Benchmark for monoclinic TlGaS2

Direct gap. Calculations give 2.38 eV with HSE06, 2.30 eV with HSEsol, 2.12 eV with r²SCAN and 2.00 eV with r2SCAN+rVV10. In the lab it is 2.62 eV (smallest direct gap, monoclinic, single crystal, low temperature, exciton peak plus estimated exciton binding energy, exciton absorption).

Electronic dielectric constant. Calculations give 6.32 with r²SCAN and 6.47 with r2SCAN+rVV10 shifted to the HSE06 gap. Experiment gives 6.35 (in the basal plane, 300 K, Wemple-DiDomenico fit to the visible and near-infrared index).

Density. Calculations give 5.73 g/cm³ with HSEsol, 5.56 g/cm³ with r²SCAN and 5.71 g/cm³ with r2SCAN+rVV10. In the lab it is 5.72 g/cm³ (single crystal, 293 K).

Band gap. Calculations give 2.29 eV with HSE06, 2.20 eV with HSEsol, 1.91 eV with r2SCAN+rVV10, 2.43 eV with DD-RSH-CAM with spin-orbit coupling and 2.04 eV with r²SCAN. In the lab it is 2.45 eV (direct), 2.46 eV (monoclinic layered, 300 K) and 2.55 eV (monoclinic layered, 10 K).